Task: estimate the DFT (LDA) result for the (110) chalcopyrite InCuSe2 surface (space group I-42d, #122) (film thickness 4.2 Å).
Answer: computed minimum direct energy gap 1.183 eV
In experiments on bulk InCuSe2 (chalcopyrite, I-42d), the band gap is 1.04 eV (300 K).

Q: What does PBE0@PBE give for a sheet of InGaSSe (space group R3m) (4 layers)?
A: The computed minimum direct energy gap is 2.116 eV.

Task: estimate the PBE+D3 result for the (11-20) ordered Zn0.5Hg0.5S0.5Te0.5 surface (space group P3m1, #156) (film thickness 6.5 Å).
Answer: computed minimum direct energy gap 1.784 eV

Q: What does DFT-PBEsol give for the (10-10) Pb6SeTe5 surface (space group P-3m1, #164) (film thickness 11.7 Å)?
A: The computed minimum direct energy gap is 0.437 eV.

Q: What does DFT-PBEsol give for the (110) ordered Na0.5Li0.5Cl surface (space group P4/mmm, #123) (film thickness 13.4 Å)?
A: The computed minimum direct energy gap is 5.337 eV.

Q: What does PBE0@PBE give for the (010) MgSrF4 surface (space group Cmc21, #36) (film thickness 7.4 Å)?
A: The computed minimum direct energy gap is 9.208 eV.

Task: estimate the RPBE result for the (100) tetragonal HfO2 surface (film thickness 8.9 Å).
Answer: computed minimum direct energy gap 3.263 eV
Experiment gives bulk HfO2 (monoclinic, P21/c) a smallest direct gap of 5.61 eV (powder, 300 K, diffuse reflectance).

Task: estimate the DFT-PBE result for the (110) Ge2N2O surface (space group Imm2, #44) (film thickness 11.8 Å).
Answer: computed minimum direct energy gap 1.886 eV

Q: What does DFT-r2SCAN give for the (110) surface of NaSbO2 (space group C2/c) (9.2 Å film)?
A: The computed minimum direct energy gap is 2.214 eV.

Q: What does DFT (LDA) give for the (111) alpha-Ge surface (film thickness: 9.8 Å, termination: H)?
A: The computed minimum direct energy gap is 0.471 eV.

Task: estimate the PBE+D2 result for zinc-blende Si0.5Ge0.5.
Answer: computed minimum direct energy gap 1.566 eV

Task: estimate the DFT-HSE06 result for the (100) surface of Zn2NCl (space group Pna21) (9.1 Å film).
Answer: computed minimum direct energy gap 3.147 eV
Measurements on bulk Zn2NCl (Pna21) find a band gap of 3.21 eV.

Task: estimate the PBE0@PBE result for the (010) AlLi5O4 surface (space group Pmmn, #59) (film thickness 9.6 Å).
Answer: computed minimum direct energy gap 5.363 eV

Task: estimate the PW91 result for GaSc2N3 (space group I4/mmm, #139).
Answer: computed minimum direct energy gap 0.485 eV

Task: estimate the DFT-HSE06 result for the (010) surface of Sb4S3Te3 (space group Cm) (8.2 Å film).
Answer: computed minimum direct energy gap 1.567 eV

Task: estimate the PBE0@PBE result for the (110) LiPS3 surface (space group C2/m, #12) (film thickness 16.9 Å).
Answer: computed minimum direct energy gap 3.913 eV